Computed values

Formula; Symmetry; Case; Method; Remark; Result; measured
Zn3SeS2; Cc; -; AMSET without the carriers' screening of phonons (r2SCAN's bands fitted to HSE06's, with spin-orbit coupling); -; "polar optical phonon (POP) fraction of intrinsic hole scattering at 900 K 94 %; AMSET p-type PF_best/PF_worst at 900 K and the optimal doping for the best axis 1.3; doping-optimised p-type AMSET power factor along the most favourable axis at 900 K 17.1 μW/(cm K²); AMSET-predicted p-type electrical conductivity at a carrier density of 10¹⁹ cm⁻³ and T = 900 K 9 S/cm; hole mobility at p = 10¹⁹ cm⁻³ and 900 K (AMSET) 6 cm²/Vs"; -
monoclinic YSc3O6; P21/m; -; HSE06 hybrid DFT; -; "aa component of the lattice thermal conductivity tensor at room temperature (phonon Boltzmann equation, DFT-HSE06) 4.62 W m⁻¹ K⁻¹; κph,b (300 K, HSE06 BTE) 8.74 W m⁻¹ K⁻¹; HSE06 κph(300 K) along the crystallographic c axis from the Peierls–Boltzmann equation 5.41 W m⁻¹ K⁻¹; κ-weighted median phonon MFP (HSE06, BTE, 300 K) 15.8 nm; isotopically pure mean κL at room temperature (HSE06, BTE) 6.34 W m⁻¹ K⁻¹; four-phonon scattering fraction for heat-carrying phonons at room temperature (BTE, HSE06) 4.0 %"; -
Sc2O3; R-3c; -; strained cells' levels (r2SCAN, without spin-orbit coupling); -; hole deformation potential 3.0 eV; -
monoclinic Mg(BF4)F; C2/c; -; Boltzmann equation in the hybrid HSE06; -; average phonon linewidth-to-frequency ratio at room temperature from the Boltzmann transport equation with HSE06 14.55 %; -
tetragonal Lu2WO6; P42/mnm; -; r2SCAN meta-GGA; -; largest eigenvalue of κ_lat (r2SCAN, phonon BTE, T = 300 K) 11.82 W m⁻¹ K⁻¹; -
tetragonal V8Rh; I4/mmm; -; r2SCAN meta-GGA; the magnetic order is undecided; "largest site-resolved magnetic moment 0.09 μ_B; volume magnetization μ0M 0.04 T; spin polarization ratio at the Fermi energy (absolute value) 9 %; energy of the lowest non-ferromagnetic order relative to the ferromagnetic state 0.0 meV per magnetic atom"; -
orthorhombic Na2MnS2; Ibam; -; r2SCAN+rVV10; -; net magnetization 0.00 Bohr magnetons per atom; -
orthorhombic GaNb3O9; Pmc21; -; HSE06 hybrid DFT; -; calculated energy band gap 4.05 eV; -
1T-PtS2; -; -; r2SCAN+D4; -; ΔEf -0.45 eV atom⁻¹; formation enthalpy -108.8 kJ/mol
rhombohedral Y2Mn5Co12; R-3m; -; r2SCAN meta-GGA; -; ΔEf -0.05 eV atom⁻¹; -
monoclinic AgAu4In; C2/m; -; r2SCAN meta-GGA; -; compression modulus 128 GPa; -
tetragonal CuHg2AlTe4; I-4; temperature: 300; r2SCAN+rVV10; -; lattice thermal conductivity κL in the c direction at room temperature from the phonon BTE with the r2SCAN functional 1.25 W m⁻¹ K⁻¹; -
orthorhombic CdBeSe2; Pna21; -; r2SCAN meta-GGA; -; "r2SCAN-BTE κl ∥ a at room temperature 6.08 W m⁻¹ K⁻¹; κph(300 K) parallel to b from the Peierls–Boltzmann equation at the r²SCAN level 7.13 W m⁻¹ K⁻¹; lattice thermal conductivity κL in the c direction at room temperature from the phonon BTE with the r2SCAN functional 6.73 W m⁻¹ K⁻¹; MFP below which phonons contribute 50% of κ_lat at room temperature (r²SCAN, BTE) 258.0 nm; κL (avg., isotopically pure, 300 K, r2SCAN-BTE) 6.79 W m⁻¹ K⁻¹; τ_4ph⁻¹/τ_tot⁻¹ for heat-carrying modes (r2SCAN-BTE, T = 300 K) 9.8 %"; -
trigonal MgGeTeO6(0001); P-31c; -; r2SCAN meta-GGA; may be polar; specific surface energy 2.33 J/m^2; -
hexagonal Ba3Ca3Sb2N2(10-10); P63/mmc; -; r2SCAN+rVV10; -; specific surface energy 0.76 J/m^2; -
GdFeO3-type BiRhO3; -; -; r2SCAN, averaged at 300 K, over all directions; -; avg. mh* 1.78 m₀; -
AuAl; P21/m; -; DFT (PBEsol); -; cell volume per atom 16.9 Å3/atom; -
Fe4Ni5; I4/mmm; -; r2SCAN meta-GGA; -; "rigidity modulus 85 GPa; tensile modulus 224 GPa"; -
orthorhombic BaBiO(BO3); Pnma; -; HSE06 hybrid DFT; -; net magnetization 0.00 Bohr magnetons per atom; -
orthorhombic MgZnSnO4; Imma; -; r2SCAN meta-GGA; -; calculated direct gap Eg^dir 2.81 eV; -
MgSc2S3; Immm; -; r2SCAN meta-GGA; -; net magnetization 0.00 Bohr magnetons per atom; -
Ni2SiO4; Fd-3m; -; r2SCAN+U; -; ΔEf -2.05 eV atom⁻¹; formation enthalpy -1390 kJ/mol, or -2.058 eV/atom (powder, 298.15 K)
trigonal Co7Ni2(10-10); P-31m; -; r2SCAN meta-GGA; -; specific surface energy 2.59 J/m^2; -
orthorhombic Bi2FeS4; Pnma; -; r2SCAN meta-GGA; -; net magnetization 0.00 Bohr magnetons per atom; -